Computed values

rev-vdW-DF2+U run on copper aluminum telluride in Pm, no. 6 (remark: doubtful) finished: frequency of the lowest Γ-point optical mode (negative values denote imaginary frequencies) = 31.49 cm^-1
DFT (r2SCAN) run on chalcopyrite-type zinc silicon diphosphide, -3% [110] uniaxial strain (remark: without LO-TO splitting) finished: highest Γ-point phonon frequency = 499 cm^-1 [experimental value: unstrained ZnSiP2 (I-42d): highest zone-centre phonon = 494 cm⁻¹ (optical phonon spectroscopy)]
DFT (r2SCAN) run on In6Bi3Pt in Cm, no. 8 finished: DOS within ~0.4 eV of EF = 0.425 states/eV per atom, highest zone-center phonon frequency of the computed cell = 153.9 cm^-1
r2SCAN+rVV10 run on Li2Ag2TiSe4 in C222, no. 21 finished: formation energy per atom = -0.8 eV per atom
hybrid DFT (HSE06) run on RbF2 in I4/mmm, no. 139, +2% [100] uniaxial strain finished: calculated bandgap = 0.0 eV
rSCAN run on PdCuGa2 in Fm-3m, no. 225 finished: V/N = 14 Å³ per atom
DFT (r2SCAN) run on Ge2Se3S in Fmm2, no. 42 finished: V/N = 23 Å³ per atom
SevenNet-l3i5 (machine-learned potential) run on Gd2Cu2GeSn in P-6m2, no. 187 finished: single-crystal elastic constant C44 = 40.50 GPa, Poisson's ratio (Voigt–Reuss–Hill average) = 0.307, polycrystalline longitudinal sound velocity = 3.809 km s⁻¹, isotropic aggregate VS = 2.010 km s⁻¹, Debye temperature (elastic) = 241.7 K
DFT (PBEsol) run on MgGa2 in Fd-3m, no. 227 finished: V/N = 18 Å³ per atom [experimental value: MgGa2 (P63/mmc): volume = 19.01 Å³/atom (diffraction)]
hybrid DFT (HSE06) run on Hf3Co2Cu in P4/mmm (remark: without LO-TO splitting) finished: highest Γ-point phonon frequency = 200 cm^-1
DFT (PBEsol) run on TiVTaS6 in P3m1 finished: DOS within ~0.2 eV of EF = 0.421 states/eV per atom, spin polarisation in the vicinity of the Fermi level = 27.54 %, maximum atom-resolved spin moment = 1.309 Bohr magnetons
DFT (PBEsol) run on ZrRu2Sn in Fm-3m, no. 225 finished: calculated bandgap = 0.0 eV
DFT (PBEsol) run on CuAgHgSnSe4 in I-4, no. 82 finished: formation energy per atom = -0.2 eV per atom
DFT (PBEsol) run on Y2S2Te in Immm, no. 71 finished: V/N = 29 Å³ per atom
rSCAN run on TiTaWCu in F-43m, no. 216 finished: V/N = 16 Å³ per atom
r2SCAN+D3(BJ)-ATM run on post-perovskite calcium tin oxide, -2% [100] uniaxial strain finished: energy relative to the unstrained structure = 5.461 meV per atom, stress along the uniaxial loading direction (positive for tension) = -7.314 GPa
hybrid DFT (HSE06) run on NaAgZnSnS4 in I-4, no. 82 finished: highest zone-center phonon frequency of the computed cell = 348.4 cm^-1, E_mix (ref. Ag2ZnSnS4 and Na2ZnSnS4, both I-42m) = -1.907 meV per atom
DFT (PBEsol) run on CdGeAsSb in Cc finished: distance from germanium to the closest atom in its first coordination shell = 2.460 Å, d_max from Ge to its first coordination shell = 2.648 Å
hybrid DFT (HSE06) run on Cu2HgSiSTe2Se in Cm, no. 8 finished: V/N = 25 Å³ per atom
MS-B86bl run on Zr2NbVN4 in P3m1, no. 156 finished: V/N = 11 Å³ per atom
optB88-vdW run on Mg2Cd3S3Se2 in R3m, no. 160, -1.5% (0001) biaxial strain finished: V/N = 26 Å³ per atom
DFT (r2SCAN) run on NbW2C2N in Amm2 finished: frequency of the lowest Γ-point optical mode (negative values denote imaginary frequencies) = 193.2 cm^-1
optB88-vdW run on Y2InSi in Amm2, no. 38 (remark: doubtful: it includes the strain energy of another functional's geometry) finished: formation energy per atom = -0.6 eV per atom
GW (G0W0@HSE06) run on indium sesquioxide in R-3, no. 148 finished: calculated Eg (direct) = 3.056 eV [experimental value: In2O3 (Ia-3): optical gap = 3.7 eV (roughly, the onset of strong absorption, above a weak onset, at an unstated temperature)]
mTASK run on Rb2AuAgTe2 in C2/m, no. 12 finished: calculated Eg (direct) = 2.931 eV
hybrid DFT (HSE06) run on Ca2Cu4SeO3 in Cm finished: formation energy per atom = -1.2 eV per atom
hybrid DFT (HSE06) run on ScNbP2 in R-3m, no. 166, using the ScZrP2 cell parameters finished: calculated bandgap = 0.0 eV
DFT (LDA) run on InAlB2N4 in Pm, no. 6 finished: calculated Eg (direct) = 2.264 eV
DFT (PBEsol) run on AlPdNiIn in F-43m, no. 216 finished: compression modulus = 154 GPa
PET-OMAD-S (machine-learned potential) run on Hf2Ge2SeS in P4mm, no. 99 finished: frequency of the lowest Γ-point optical mode (negative values denote imaginary frequencies) = 87.21 cm^-1
PET-OMat-S (machine-learned potential) run on ErMnCo4 in F-43m finished: V/N = 14 Å³ per atom
hybrid DFT (HSE06) run on TaNi5 in Cmmm, no. 65 finished: compression modulus = 223 GPa